Calculated properties

| Crystal | Space group | System | Theory | Remark | Result | experiment |
|---|---|---|---|---|---|---|
| ordered Hf0.75Ti0.25O2 | I-42m, #121 | - | HSE06 | - | mean atomic volume 10.9 Å³ per atom | - |
| BaTl2Sb | P4mm | (103) surface | r2SCAN+rVV10 | - | surface energy γ 0.55 J/m2 | - |
| In3 S6 Sc1 | I41/amd, #141 | - | r2SCAN+rVV10 | - | mean atomic volume 23.4 Å³ per atom | - |
| Cd1 O32 Si8 Zn15 | P1, #1 | - | r2SCANh | - | net magnetic moment μ 0.00 Bohr magnetons per atom | - |
| Ga1 O6 Y3 | Cmc21, #36 | - | r2SCAN | - | mean atomic volume 13.3 Å³ per atom | - |
| kotulskite (PdTe) | P63/mmc | compare: mixture | RPBE | - | volume calculated with the RPBE functional 22.65 Å³ per atom; energy of formation E_f at the RPBE level -0.315 eV/atom | volume 21.17 Å³/atom (diffraction), formation enthalpy -37.7 kJ/mol (kotulskite, 298.15 K) |
| Gd3GaO | Pm-3m | (100) surface | r2SCAN | on the Gd2O side of (100), with the saddle 0.20 eV below the gas | H2 dissociation barrier starting from the gas-phase molecule at the r2SCAN level 0 eV | - |
| Hg1 Mg2 Se3 | Cc, #9 | - | HSEsol | - | formation energy per atom -1.04 eV/atom | - |
| D022 TaGa3(112) slab | - | - | BEEF-vdW, on RPBE's structures | - | O adsorption energy (BEEF-vdW) -1.17 eV | - |
| Hg1 Mg26 Se27 | Fm-3m, #225 | - | r2SCANh | - | calculated band gap in the presence of spin-orbit coupling 2.27 eV; density ρ 4.44 g cm⁻³; energy above the lowest-energy combination of other phases 25 meV atom⁻¹ | - |
| Al2 Mg1 O4 | P21/c, #14 | - | an optimally tuned hybrid | - | calculated bandgap energy 7.67 eV | - |
| Ba2 Rh1 Zn1(0001) slab | P63/mmc, #194 | - | r2SCAN | on (0001), next to Ba, Rh and Zn | DFT-r2SCAN reaction barrier for N2 dissociation from the adsorbed molecular precursor 1.54 eV; N2 dissociation barrier starting from the gas-phase molecule at the r2SCAN level 1.26 eV; E_FS(N2 dissociation, adjacent fragments, r²SCAN) 0.25 eV; N2 dissociation TS energy (r2SCAN) 1.261 eV | - |